| Compound | Space group | Case | Method | Remark | Result | measured |
|---|---|---|---|---|---|---|
| cubic CdO₄Rh₂ | Fd3̄m | - | DFT-LDA | - | computed smallest direct gap 0.682 eV | - |
| orthorhombic BaN₂Si | Cmce | +2% uniaxial strain along [010] | DFT (PBE) | - | computed band gap 2.82 eV | unstrained BaN2Si (Cmce): band gap 4.1 eV (powder, diffuse reflectance) |
| monoclinic GeSi₇Sn₄ | Cm | -2% uniaxial strain along [010] | DFT-LDA | - | density of states within about 0.4 eV of the Fermi level 0.138 states/eV per atom; energy relative to the unstrained cell 2.737 meV/atom; uniaxial stress, positive in tension -1.712 GPa | - |
| CuAu-type As₂GaIn | - | - | MACE-MPA-0 (machine-learned potential) | - | shear modulus (Hill average) 24.60 GPa; Young's modulus (Hill average) 64.32 GPa; elastic constant C11 93.86 GPa; elastic constant C12 23.28 GPa; elastic constant C13 47.08 GPa; elastic constant C33 79.25 GPa | - |
| cubic Al₄MgO₈Pb | F4̄3m | - | PBE0@PBE | - | computed smallest direct gap 4.730 eV | - |
| zinc-blende SZn | - | +1.6% uniaxial strain along [111] | WC | - | energy relative to the unstrained cell 1.876 meV/atom; uniaxial stress, positive in tension 1.933 GPa | - |
| rhombohedral CdPTe₃ | R3̄ | - | HSE03 | - | computed smallest direct gap 1.048 eV | - |
| trigonal Hg₄SSe₃ | P3m1 | - | r2SCAN meta-GGA | doubtful | energy of formation -0.22 eV/atom | - |